Computed values

HSE06 gives LaAu6Si2 (P4/mmm) (+0.8% biaxial strain in the (001) plane) a calculated VBM–CBM gap of 0.00 eV.

r²SCAN predicts that Mn3FePd2 (P4/mmm, No. 123) has a calculated VBM–CBM gap of 0.00 eV.

HSE06+D3(BJ) gives C11H20N2O3 (P1, No. 1) (at 2 GPa) a calculated VBM–CBM gap of 6.40 eV.

MN12-SX gives Ca2Al2S5 (P-3m1, No. 164) a calculated VBM–CBM gap of 3.02 eV.

MS-B86bl gives CoIr3 (Pm-3m, No. 221) a calculated VBM–CBM gap of 0.00 eV.

rVV10 predicts that C36H30O6 (P-1) (remark: doubtful: the cell isn't fully relaxed) has a calculated VBM–CBM gap of 1.10 eV.

When Ba2In2O5 (Ima2) is measured, the optical gap is 2.94 eV (at an unstated temperature, by diffuse reflectance spectroscopy, on a polycrystal). B1WC predicts that Ba2In2O5 (Ima2) (+1% biaxial strain in the (001) plane) has a calculated VBM–CBM gap of 2.02 eV.

HSE06 gives InSnAs (I4mm) a calculated VBM–CBM gap of 0.00 eV.

r2SCAN+rVV10 predicts that Ni5LiP (P4/mmm, No. 123) (+3% uniaxial strain along [110]) has a calculated VBM–CBM gap of 0.00 eV.

Measurements on MgGeP2 (sphalerite, F-43m) find a band gap of 2.0 eV. HSE06 predicts that MgGeP2 (I-42d, No. 122) has a calculated VBM–CBM gap of 2.13 eV.

GLLB-SC predicts that PbMg2Se2Te (Immm, No. 71) (+2.25% uniaxial strain along [001], other dimensions held) has a calculated VBM–CBM gap of 1.71 eV.

HSE06 gives ordered Mg0.8Hg0.2S (R-3m, No. 166) a calculated VBM–CBM gap of 1.76 eV.

OFR2 predicts that BaRu2SiP (I4mm, No. 107) (-3% uniaxial strain along [001]) has a calculated VBM–CBM gap of 0.00 eV.

When unstrained Se (trigonal) is measured, the band gap is 1.85 eV (at low temperature). GW (G0W0@r2SCAN) gives Se (C2221, No. 20) (-1% uniaxial strain along [010]) a calculated VBM–CBM gap of 1.66 eV.

HSE06+D3(BJ) gives Ti2SnSe6 (P-31m, No. 162) (at 1 GPa) a calculated VBM–CBM gap of 0.00 eV.

HSE06+D3(BJ) predicts that V2Se (P4/nmm, No. 129) (+2.4% uniaxial strain along [001], other dimensions held) has a calculated VBM–CBM gap of 0.00 eV.

rev-vdW-DF2 gives Ni3Tl2Se2 (R-3m, No. 166) a calculated VBM–CBM gap of 0.00 eV.

r²SCAN gives Mo4AgGeC2 (P-6m2, No. 187) a calculated VBM–CBM gap of 0.00 eV.

r²SCAN predicts that In2Ga5PSb6 (R3m, No. 160) (+1.2% uniaxial strain along [0001]) has a calculated VBM–CBM gap of 0.00 eV.

r²SCAN predicts that ZnInF6 (R-3, No. 148) has a calculated VBM–CBM gap of 0.00 eV.

PBEsol gives CuAgCdSiSe2Te2 (C2, No. 5) (remark: doubtful: the gap is so narrow that the bands may be crossed or inverted) a calculated VBM–CBM gap of 0.13 eV.

r²SCAN predicts that CsNaTlBi (R3m, No. 160) has a calculated VBM–CBM gap of 0.52 eV.

PBEsol+D3(BJ) gives Hg7Ag2 (P-31m, No. 162) a calculated VBM–CBM gap of 0.00 eV.

HSE06 predicts that Ag3InP2O8 (C2/m, No. 12) (+3% biaxial strain in the (001) plane, other dimensions held) has a calculated VBM–CBM gap of 2.93 eV.